Computed values

orthorhombic PbO, -1% axial strain in the [010] direction by DD-RSH-CAM -> strong-absorption onset (α = 10 μm⁻¹) 3.809 eV, reflectance at 589 nm 18.73 %, refractive index n (λ = 589 nm) 2.526, imaginary part of the refractive index at 589 nm 0.000, refractive index n (λ = 193 nm) 1.990, imaginary part of the refractive index at 193 nm 1.655; vs measured: unstrained PbO (massicot, Pbcm): refractive index = 2.61 (at 589 nm)
monoclinic P4Se2S3 (C2/c), with the lattice vectors of As4Se2S3 by r²SCAN+rVV10 -> strong-absorption onset (α = 10 μm⁻¹) 1.582 eV, reflectance at 589 nm 27.69 %, refractive index n (λ = 589 nm) 3.045, refractive index n (λ = 193 nm) 2.052, imaginary part of the refractive index at 193 nm 1.419
orthorhombic In2ZnO4 (Cmcm) by GGA-PBEsol -> strong-absorption onset (α = 10 μm⁻¹) 2.662 eV, reflectance at 589 nm 18.71 %, refractive index n (λ = 589 nm) 2.488, imaginary part of the refractive index at 589 nm 0.277, refractive index n (λ = 193 nm) 2.331, imaginary part of the refractive index at 193 nm 1.124
rhombohedral SiCl3 (R-3), pressurized to 0.5 GPa by rev-vdW-DF2 -> strong-absorption onset (α = 10 μm⁻¹) 5.104 eV, reflectance at 589 nm 9.451 %, refractive index n (λ = 589 nm) 1.888, imaginary part of the refractive index at 589 nm 0.000, refractive index n (λ = 193 nm) 2.190, imaginary part of the refractive index at 193 nm 0.456
orthorhombic SiSe2 (Ibam), pressurized to 2 GPa by rev-vdW-DF2 (remark: doubtful: it relaxed to a cell whose proportions differ from the given one's by over 8%) -> strong-absorption onset (α = 10 μm⁻¹) 2.681 eV, reflectance at 589 nm 27.10 %, refractive index n (λ = 589 nm) 3.170, imaginary part of the refractive index at 589 nm 0.058, refractive index n (λ = 193 nm) 1.948, imaginary part of the refractive index at 193 nm 2.334
rhombohedral Ge5STe4 (R-3m) by GGA-PBEsol -> strong-absorption onset (α = 10 μm⁻¹) 0.608 eV, reflectance at 589 nm 79.65 %, refractive index n (λ = 589 nm) 3.320, imaginary part of the refractive index at 589 nm 6.827, refractive index n (λ = 193 nm) 1.587, imaginary part of the refractive index at 193 nm 2.168
2H-WSe2 by HSE -> strong-absorption onset (α = 10 μm⁻¹) 2.211 eV, reflectance at 589 nm 37.95 %, refractive index n (λ = 589 nm) 4.195, imaginary part of the refractive index at 589 nm 0.238, refractive index n (λ = 193 nm) 2.455, imaginary part of the refractive index at 193 nm 2.726; vs measured: refractive index = 4.5 (at 589 nm, only one index listed)
orthorhombic GaY3O6 (Cmc21), pressurized to 10 GPa by HLE17 -> strong-absorption onset (α = 10 μm⁻¹) 5.810 eV, reflectance at 589 nm 10.06 %, refractive index n (λ = 589 nm) 1.929, imaginary part of the refractive index at 589 nm 0.000, refractive index n (λ = 193 nm) 2.548, imaginary part of the refractive index at 193 nm 0.400
orthorhombic Ga2Se3 (Pnma), with the lattice vectors of Sb2Se3 by r²SCAN+rVV10 -> strong-absorption onset (α = 10 μm⁻¹) 2.248 eV, reflectance at 589 nm 27.96 %, refractive index n (λ = 589 nm) 3.200, imaginary part of the refractive index at 589 nm 0.357; vs measured: unstrained Ga2Se3 (F-43m): refractive index = 2.7 (Wemple-DiDomenico fit to the index from reflectance below the gap)
orthorhombic Al3InAs3P (Amm2) by PBE0 -> strong-absorption onset (α = 10 μm⁻¹) 3.742 eV, reflectance at 589 nm 24.01 %, refractive index n (λ = 589 nm) 2.921, imaginary part of the refractive index at 589 nm 0.000, refractive index n (λ = 193 nm) 2.132, imaginary part of the refractive index at 193 nm 2.991
orthorhombic MgAsP (C222), [001], [010] shear strain component = +2.25% by HSE -> strong-absorption onset (α = 10 μm⁻¹) 2.808 eV, reflectance at 589 nm 28.33 %, refractive index n (λ = 589 nm) 3.273, imaginary part of the refractive index at 589 nm 0.087, refractive index n (λ = 193 nm) 1.946, imaginary part of the refractive index at 193 nm 2.342
rhombohedral H4GeNCl3 (R3) by r²SCAN+rVV10 -> strong-absorption onset (α = 10 μm⁻¹) 3.023 eV, reflectance at 589 nm 12.10 %, refractive index n (λ = 589 nm) 2.067, imaginary part of the refractive index at 589 nm 0.000, refractive index n (λ = 193 nm) 1.871, imaginary part of the refractive index at 193 nm 0.591
monoclinic HgPb2O2Cl2 (C2/m) by TASK -> strong-absorption onset (α = 10 μm⁻¹) 4.362 eV, reflectance at 589 nm 12.68 %, refractive index n (λ = 589 nm) 2.106, imaginary part of the refractive index at 589 nm 0.000, refractive index n (λ = 193 nm) 2.338, imaginary part of the refractive index at 193 nm 1.060
cubic inverse perovskite Ca3GeO, pressurized to 1 GPa by LAK -> strong-absorption onset (α = 10 μm⁻¹) 1.169 eV, reflectance at 589 nm 33.45 %, refractive index n (λ = 589 nm) 3.245, imaginary part of the refractive index at 589 nm 1.218, refractive index n (λ = 193 nm) 1.147, imaginary part of the refractive index at 193 nm 1.490
cubic SiC2N4 (Pn-3m) by GW (G0W0@HSE06) -> strong-absorption onset (α = 10 μm⁻¹) 7.740 eV, reflectance at 589 nm 4.222 %, refractive index n (λ = 589 nm) 1.517, imaginary part of the refractive index at 589 nm 0.000, refractive index n (λ = 193 nm) 1.786, imaginary part of the refractive index at 193 nm 0.000
orthorhombic NaFr3BrCl3 (Amm2) by DD-r²SCANH -> strong-absorption onset (α = 10 μm⁻¹) 7.757 eV, reflectance at 589 nm 4.617 %, refractive index n (λ = 589 nm) 1.547, imaginary part of the refractive index at 589 nm 0.000, refractive index n (λ = 193 nm) 1.720, imaginary part of the refractive index at 193 nm 0.000
tetragonal VAsO5 (P4/nmm) by r²SCAN+D3(BJ) -> strong-absorption onset (α = 10 μm⁻¹) 2.970 eV, reflectance at 589 nm 18.06 %, refractive index n (λ = 589 nm) 2.478, imaginary part of the refractive index at 589 nm 0.004, refractive index n (λ = 193 nm) 1.558, imaginary part of the refractive index at 193 nm 1.182
AsF3 (Ama2) by HSE06+D3 -> strong-absorption onset (α = 10 μm⁻¹) 7.258 eV, reflectance at 589 nm 3.660 %, refractive index n (λ = 589 nm) 1.473, imaginary part of the refractive index at 589 nm 0.000, refractive index n (λ = 193 nm) 1.736, imaginary part of the refractive index at 193 nm 0.000
tetragonal Zr3Sr4O10 (I4/mmm) by GGA-PBEsol -> strong-absorption onset (α = 10 μm⁻¹) 4.219 eV, reflectance at 589 nm 14.32 %, refractive index n (λ = 589 nm) 2.218, imaginary part of the refractive index at 589 nm 0.000, refractive index n (λ = 193 nm) 2.271, imaginary part of the refractive index at 193 nm 1.468
ZrSe3 (P21/m), +2% biaxial strain in the (001) plane by r²SCAN-L -> strong-absorption onset (α = 10 μm⁻¹) 1.722 eV, reflectance at 589 nm 31.79 %, refractive index n (λ = 589 nm) 3.496, imaginary part of the refractive index at 589 nm 0.536, refractive index n (λ = 193 nm) 1.124, imaginary part of the refractive index at 193 nm 1.996
trigonal Ba3As2S8 (P-3m1), -1.5% (0001) biaxial strain by mBJ -> strong-absorption onset (α = 10 μm⁻¹) 3.700 eV, reflectance at 589 nm 16.70 %, refractive index n (λ = 589 nm) 2.382, imaginary part of the refractive index at 589 nm 0.000, refractive index n (λ = 193 nm) 2.765, imaginary part of the refractive index at 193 nm 1.704
orthorhombic PdK2H3Cl (Amm2) by HSE -> strong-absorption onset (α = 10 μm⁻¹) 3.750 eV, reflectance at 589 nm 7.940 %, refractive index n (λ = 589 nm) 1.785, imaginary part of the refractive index at 589 nm 0.000, imaginary part of the refractive index at 193 nm 0.754
orthorhombic ScHSSe (Cmc21), +3% biaxial (010) strain at constant perpendicular cell length by r²SCAN+D3(BJ) -> strong-absorption onset (α = 10 μm⁻¹) 2.545 eV, reflectance at 589 nm 22.48 %, refractive index n (λ = 589 nm) 2.798, imaginary part of the refractive index at 589 nm 0.114, refractive index n (λ = 193 nm) 1.688, imaginary part of the refractive index at 193 nm 1.007
monoclinic Ga2SeSTe (Cc), [010], [001] shear strain component = +1.5% by GGA-PBEsol -> strong-absorption onset (α = 10 μm⁻¹) 2.318 eV, reflectance at 589 nm 30.89 %, refractive index n (λ = 589 nm) 3.487, imaginary part of the refractive index at 589 nm 0.224, refractive index n (λ = 193 nm) 1.811, imaginary part of the refractive index at 193 nm 2.066